Formula; Space group; System; Method; Remark; Result; observed
InLa₄Cl₅; C2/m; point defect V_La⁰ (next to 4 Cl and 2 In), 30-site supercell; r2SCAN meta-GGA; -; near-Fermi-level density of states (DOS, window half-width ≈ 0.4 eV) 0.435 states/eV per atom; -
Ge2PtSe2Te2; -; Bi substituting for Ge in a sheet, 1 in 10; r2SCAN meta-GGA; -; WF 5.21 eV; -
TiCuNaF₆; P312; -; GGA-PBEsol; -; "hole conductivity effective mass (directional harmonic mean) 4.391 mₑ; Hill-averaged shear modulus GH 22.20 GPa; isotropic Young's modulus in the Voigt–Reuss–Hill (VRH) scheme 60.09 GPa; highest Γ-point phonon frequency of the simulation cell 532.8 1/cm; median optical excitation energy 1.519 eV; Poisson's ratio (Voigt–Reuss–Hill average) 0.353"; -
Zr3TiS8; -; As substituting for S (next to 1 Ti and 2 Zr) in a sheet, 1 in 24; BEEF-vdW; -; "computed largest spacing between adjacent energy levels near the Fermi level 0.555 eV; computed E_LUMO − E_HOMO 0.000 eV"; -
Pd₆La₂P (0001); R3̄m; film 22.6 angstroms in thickness; optB88-vdW; -; near-Fermi-level density of states (DOS, window half-width ≈ 0.2 eV) 0.509 states/eV per atom; -
SnNiRhLaAs (101); P4/nmm; film 11.9 angstroms in thickness; SevenNet-0 (machine-learned potential); -; surface energy per unit area 0.78 J/m²; -
Mg3Y3CuZnGa; P3; neutral Ga interstitial, 27-atom cell; r2SCAN meta-GGA; -; near-Fermi-level density of states (DOS, window half-width ≈ 0.4 eV) 0.556 states/eV per atom; -
TiAuZnGa; P-1; -; r2SCAN+D3(BJ)-ATM; -; near-Fermi-level density of states (DOS, window half-width ≈ 0.4 eV) 0.540 states/eV per atom; -
Ni₄Pt₅; -; (001) thin film, approx. thickness: 8 Å, orientation: {210} (parent cubic basis), substitution: Cu for outermost Ni; MVS; doubtful; WF 4.61 eV; -
ordered SnS₁.₂₅Te₀.₇₅; Pm; point defect S_Te⁰ (site 2 of 3), 24-site supercell; SG4; -; near-Fermi-level density of states (DOS, window half-width ≈ 0.4 eV) 0.152 states/eV per atom; -
alpha-tungsten diphosphide; -; point defect Nb_W, 1 out of 12; PET-OMAD-S (machine-learned potential); -; substitutional energy -0.91 eV; -
Mo₃WSe₆Te₂; P6̄m2; point defect W_Mo⁰ (site 1 of 2), 36-atom supercell, elemental reference states; rVV10; -; E_f 0.39 eV; -
IrY₂Si₂ (010); C2/m; film 4.2 angstroms in thickness; PET-OMAD-S (machine-learned potential); -; surface energy per unit area 1.67 J/m²; -
MoNb₄CN₄; P3m1; point defect V_C⁰, 40-atom supercell, elemental reference states; DFT-LDA; doubtful: it includes the strain energy of another functional's geometry; E_f 3.08 eV; -
ScTe₂ (001); Immm; film 13.5 angstroms in thickness; HSE06 hybrid DFT; -; WF 5.26 eV; -
Bi₂ScLaO₆; R3; -; N12-SX; -; "computed largest spacing between adjacent energy levels near the Fermi level 4.329 eV; computed E_LUMO − E_HOMO 4.329 eV"; -
molybdenum dioxide (MoO₂); -; (111) thin film, thickness ~8 Å, Se replacing the outermost O atoms; MGGAC; -; "near-Fermi-level density of states (DOS, window half-width ≈ 0.2 eV) 0.484 states/eV per atom; spin polarization ratio near the Fermi energy 3.72 %; largest local magnetic moment (spin contribution) 1.723 μ_B"; -
AlInRh₄Sc₂; P4/mmm; -; r2SCAN meta-GGA; -; "lattice constant a 4.436 Å; unit-cell parameter c 6.325 Å; density ρ 8.583 g/cm³; mean nearest-neighbour distance 2.704 Å; mean In–neighbor distance (8 nearest neighbors) 2.765 Å"; -
Mn5FeGe3; P63/mcm; Cu substituting for Mn (11-fold site), 1 in 20; HSE06 hybrid DFT; -; "near-Fermi-level density of states (DOS, window half-width ≈ 0.4 eV) 0.302 states/eV per atom; spin polarization ratio near the Fermi energy -45.32 %; total spin magnetic moment of the cell 73.71 μ_B; largest local magnetic moment (spin contribution) 3.615 μ_B"; -
Ga₄Co₃; R3̄m; -; PET-OMat-S (machine-learned potential); -; bulk modulus B0 141 GPa; -
Ag2In2SO3; Pm; neutral Ag vacancy (next to 1 O and 1 S), 32-atom cell; GGA-PBEsol; -; "mean outward displacement of first-shell atoms from the defect site 0.037 Å; largest atomic shift in the host crystal 0.696 Å"; -
Mg3In2Ga; Cmmm; -; SevenNet-l3i5 (machine-learned potential); -; volume 22.2 Å^3/atom; -
ordered In₀.₇₅Ga₀.₂₅As; R3m; point defect Hᵢ⁰, 48-atom supercell, elemental reference states; SevenNet-l3i5 (machine-learned potential); -; E_f 0.60 eV; -
MgLaSi2; I41/amd; (110) surface, 7.6 Å film; r2SCAN meta-GGA; -; surface energy per unit area 1.07 J/m²; -
CdPb₃SeTe₃; Pmmm; -; HSE06 hybrid DFT; -; computed E_LUMO − E_HOMO 0.129 eV; -
CdCa₂Sb₂; Pnma; -; HSE06 hybrid DFT; -; E_f -0.91 eV per atom; -
hexagonal FeGe; P6/mmm; (10-11) surface, 4.8 Å film; HSE12s; -; computed energy band gap 0.00 eV; bulk FeGe (hexagonal kagome (CoSn type), P6/mmm): band gap 0 eV (metallic, no gap)
W₃VNb₄; Cmmm; -; GGA-PBEsol; -; volume 16.1 Å^3/atom; -
Pt₂Ge; P31m; point defect Cd_Pt (10-fold site), 1 out of 18; BEEF-vdW; -; near-Fermi-level density of states (DOS, window half-width ≈ 0.4 eV) 0.212 states/eV per atom; -
Bi₂Ga₃SbSe₆Te₃; P31m; -; rev-vdW-DF2; doubtful: the cell and its end members may not have kept one structure; mixing energy relative to GaSbSe₂Te and GaBiSe₂Te in the P3m1 structure -0.416 meV/atom; -
alpha-tin selenide; Pnma; point defect Ag_Sn, 1 out of 16; MS0; -; "computed largest spacing between adjacent energy levels near the Fermi level 0.644 eV; computed E_LUMO − E_HOMO 0.000 eV"; undoped SnSe (orthorhombic (GeS-type, Pnma)): band gap 0.89 eV (single crystal, 300 K, optical absorption)
AlAu₂La₂ (101); P4/mbm; film 10.8 angstroms in thickness; optB88-vdW; -; WF 2.44 eV; -